antifluorite magnesium germanide | MS2 | isotropic modulus of rigidity: 47.2 GPa | Young's modulus (isotropic average): 110 GPa | Poisson's ratio (polycrystalline average): 0.170 | C11: 119 GPa | C12: 24.1 GPa | C13: 24.1 GPa; vs experimental value: shear modulus 46.9 GPa (single crystal, isotropic average of measured single-crystal elastic constants), C11 118 GPa (single crystal, 298 K, adiabatic), C12 23 GPa (sound velocities)